First-principles data

DFT-HSE06 run on Be3WN4 in Pmn21, #31 finished: V/N = 8.8 Å³/atom
r2SCAN+U run on MnGa2O4 in Fd-3m finished: V/N = 10.8 Å³/atom
HSEsol run on Al3BC in Pnma finished: V/N = 11.9 Å³/atom
r2SCAN+rVV10 run on K3Nd4InTe8 in R-3m, #166 finished: V/N = 36.4 Å³/atom
DFT-r2SCAN run on Pb4HfSn2TeO13 in P21, #4 finished: V/N = 14.5 Å³/atom
DFT-r2SCAN run on ZnGa3GeP5 in C2221, #20 finished: V/N = 20.1 Å³/atom
r2SCAN+D4 run on LiY2NCl2 in P-3m1, #164 finished: V/N = 17.5 Å³/atom
DFT-HSE06 run on ZnGeClF3 in P213 finished: V/N = 23.4 Å³/atom
DFT-r2SCAN run on CsNa2Sn2Cl7 in Fmm2, #42 finished: V/N = 30.4 Å³/atom
r2SCAN+U run on Zn2Ni3O8 in P4332 finished: V/N = 10.0 Å³/atom
r2SCAN+U run on Cu4Pt3O8 in R-3m, #166 finished: V/N = 12.5 Å³/atom
DFT-HSE06 run on Y2MoO6 in Ccce finished: V/N = 12.9 Å³/atom; vs experimental value: Y2MoO6 (C2/c): volume 12.70 Å³/atom (diffraction)
DFT-r2SCAN run on Na4Zn3V3O12Cl in P63, #173 finished: V/N = 19.2 Å³/atom
DFT-r2SCAN run on CuAl2Si2As5 in P1, #1 finished: V/N = 21.4 Å³/atom
DFT-r2SCAN run on Sn5Sb6 in R-3m, #166 finished: V/N = 29.6 Å³/atom
DFT-r2SCAN run on WNiB2 in Pnma, #62 finished: V/N = 9.1 Å³/atom